DFT results

crystal  symmetry  system  measured  method  remark  result
V7FeAg4O16  Pm, monoclinic  -  -  PBE+U  -  volume per atom 11.1 Å³ per atom
Hg2Au2O5  P-3m1, trigonal  -  -  PBE+D3  doubtful: it includes the strain energy of another functional's geometry  formation energy 0.09 eV atom⁻¹
InTe  Fm-3m, cubic  at 4 GPa  InTe (I4/mcm) at ambient pressure: band gap = 0.22 eV (polycrystal, optical absorption)  GGA-PBEsol  -  calculated band gap 0.00 eV
PbVNSb  P3m1  -  -  LAK  -  total magnetic moment per atom 0.35 μB per atom
Ag5FCl4  I4/mmm, tetragonal  -  -  PET-MAD-S 1.6 (machine-learned potential)  -  volume per atom 21.5 Å³ per atom
ThCu2Pb2  P4/nmm  -  -  DFT-LDA  -  mean density of states in a window of roughly ±0.2 eV centred on E_F 0.340 states/eV per atom
SrCaRu2O6  I-42m, tetragonal  (001) biaxial strain, ε = +1%  -  GGA-PBEsol  -  total magnetic moment per atom 0.35 μB per atom
ZrTe2  P-3m1, trigonal  -  -  r2SCAN+rVV10  -  mean density of states in a window of roughly ±0.2 eV centred on E_F 0.209 states/eV per atom; average Fermi velocity 3.977 10⁵ m/s
Ga2SbBr  P-6m2  -  -  rev-vdW-DF2  -  formation energy -0.21 eV atom⁻¹
ZrO2  Pca21, orthorhombic  ε_biax = +2% in the (001) plane, all other strains zero  -  GGA-PBEsol  -  m_h* (harmonic average over directions) 1.906 m0; elastic strain energy 13.36 meV/atom; half-trace of the in-plane stress tensor (compression negative) 8.919 GPa
K2NiF4-type Ba2PbO4  -  -  band gap = 1.7 eV (tetragonal, powder)  GW (G₀W₀@PBE)  -  calculated band gap 2.15 eV
Hf2Ag  I4/mmm, tetragonal  -  -  optB86b-vdW  -  formation energy -0.13 eV atom⁻¹
Li2NbSe2  P-4m2, tetragonal  (001) biaxial strain, ε = +2.4%  -  rSCAN  -  volume per atom 21.0 Å³ per atom
Ni2AlFe  P4/mmm, tetragonal  +3% uniaxial strain parallel to [001]  -  revPBE  -  total magnetic moment per atom 0.87 μB per atom
CdZnMo2O8  P2  +0.8% biaxial strain in the (100) plane  -  GGA-PBEsol  -  distance from zinc to the furthest atom in its first coordination sphere 2.368 Å; ε_zz (z normal to the (100) plane) -0.806 %
Pt4GeSi3  Pm  -1% uniaxial strain along [010]  -  GGA-PBEsol  -  mean density of states in a window of roughly ±0.2 eV centred on E_F 0.233 states/eV per atom; elastic strain energy 0.568 meV/atom; uniaxial stress (tension positive) -1.285 GPa
CuPt-ordered GaAlAs2  -  -  -  MACE-MPA-0 (machine-learned potential)  -  volume per atom 23.5 Å³ per atom
PtCoAl2  P4/mmm, tetragonal  -  -  GGA-PBEsol  -  elastic stiffness constant C12 176.2 GPa; elastic stiffness constant C13 165.7 GPa; elastic stiffness constant C33 266.1 GPa; elastic stiffness constant C44 115.7 GPa; largest single-site spin moment (m_max) 0.742 Bohr magnetons; Poisson's ratio (Voigt–Reuss–Hill average) 0.334
ZrPtS2Se2  -  isolated sheet, +1.5% in-plane biaxial strain  -  HSE06@PBE  -  calculated band gap 1.33 eV
TiVO4  P-421m, tetragonal  -2% uniaxial strain parallel to [001]  -  GGA-PBEsol  -  mean density of states in a window of roughly ±0.4 eV centred on E_F 0.391 states/eV per atom; spin polarisation near the Fermi level 75.66 %; largest single-site spin moment (m_max) 0.700 Bohr magnetons; elastic strain energy 4.707 meV/atom; uniaxial stress (tension positive) -7.582 GPa
RuCoPtSi6  Imm2, orthorhombic  (100) biaxial strain, ε = -0.5%  -  CHGNet 0.3.0 (machine-learned potential)  doubtful: it relaxed to a cell whose proportions differ from the given one's by over 8%  elastic strain energy 0.325 meV/atom; half-trace of the in-plane stress tensor (compression negative) -0.761 GPa
ilmenite-type MnGeO3  -  -2.4% uniaxial strain parallel to [0001]  -  GGA-PBEsol  -  total magnetic moment per atom 0.00 μB per atom
TlInAsBr  Fmmm, orthorhombic  constrained to the TlInAsI lattice  -  GGA-PBE  -  nearest-neighbor distance averaged over all atoms 2.947 Å; mean distance d_avg of the 2 nearest atoms from the Br site 2.870 Å
CoAu2Ag  Pmm2, orthorhombic  (001) biaxial strain, ε = +1%  -  GGA-PBE  -  lattice parameter a 2.811 Å; lattice constant b 4.660 Å; unit cell dimension c 5.054 Å; ρ_calc 14.06 g/cm³; nearest-neighbor distance averaged over all atoms 2.811 Å; minimum first-shell distance around Ag 2.811 Å